VSnNbS6 in R3, no. 146 by optB88-vdW → density of states N(E) averaged over approximately E_F ± 0.2 eV 0.543 states/eV per atom, spin polarization around the Fermi energy 59.13 %, highest spin moment of any atom 0.835 μB
PaRu2In in Fm-3m, no. 225 by rVV10 (remark: doubtful: the average over energy may be far from the value at the Fermi level itself, and can even change the other way) → density of states N(E) averaged over approximately E_F ± 0.2 eV 1.159 states/eV per atom, average electron speed at the Fermi level 1.231 10⁵ m/s
RhPtCuAl6 in P4mm, no. 99 by TASK → density of states N(E) averaged over approximately E_F ± 0.2 eV 0.372 states/eV per atom
WNi2Ga in P4/mmm, no. 123 by DFT-LDA → density of states N(E) averaged over approximately E_F ± 0.2 eV 0.806 states/eV per atom, average electron speed at the Fermi level 4.042 10⁵ m/s
Co3CuAl2 in P3m1, at 4.5 GPa by v2-sregTM → density of states N(E) averaged over approximately E_F ± 0.2 eV 0.644 states/eV per atom, spin polarization around the Fermi energy -34.64 %, highest spin moment of any atom 1.441 μB
PtB in I4/mmm, +3.6% shear strain between [110] and [001] by r2SCAN meta-GGA → density of states N(E) averaged over approximately E_F ± 0.2 eV 0.092 states/eV per atom, strain-induced change in total energy 3.345 meV per atom, σ_shear 2.171 GPa
Hf3Ti3CoSb2 in P-62m, no. 189 by GGA-PBEsol → density of states N(E) averaged over approximately E_F ± 0.2 eV 0.745 states/eV per atom, arithmetic mean of the Voigt and Reuss shear moduli 69.86 GPa, E_Hill 178.3 GPa, single-crystal elastic constant C11 232.4 GPa, single-crystal elastic constant C12 106.9 GPa, single-crystal elastic constant C13 81.80 GPa
Ti3S3Se2Te in P3m1, no. 156 by DFT-LDA → density of states N(E) averaged over approximately E_F ± 0.2 eV 0.348 states/eV per atom
L12 Fe3Ga, ↑↑↓ by r2SCAN meta-GGA → density of states N(E) averaged over approximately E_F ± 0.2 eV 0.760 states/eV per atom, average electron speed at the Fermi level 2.898 10⁵ m/s, spin polarization around the Fermi energy -13.60 %, highest spin moment of any atom 2.862 μB; vs expt.: Fe3Ga (Fm-3m): ordered moment = 2.5 μB (for Fe)
Sc2TaCo in Imm2, no. 44, +2% biaxial (010) strain at constant perpendicular cell length by DFT-LDA → density of states N(E) averaged over approximately E_F ± 0.2 eV 1.053 states/eV per atom, average electron speed at the Fermi level 2.321 10⁵ m/s
NbRu2In in Fm-3m, no. 225 by r2SCAN meta-GGA → density of states N(E) averaged over approximately E_F ± 0.2 eV 0.092 states/eV per atom, arithmetic mean of the Voigt and Reuss shear moduli 109.9 GPa, E_Hill 284.4 GPa, single-crystal elastic constant C11 367.4 GPa, single-crystal elastic constant C12 161.3 GPa, single-crystal elastic constant C44 114.7 GPa
CeNi in Cmcm, no. 63 by HSE06 hybrid DFT → density of states N(E) averaged over approximately E_F ± 0.2 eV 0.742 states/eV per atom, average electron speed at the Fermi level 2.938 10⁵ m/s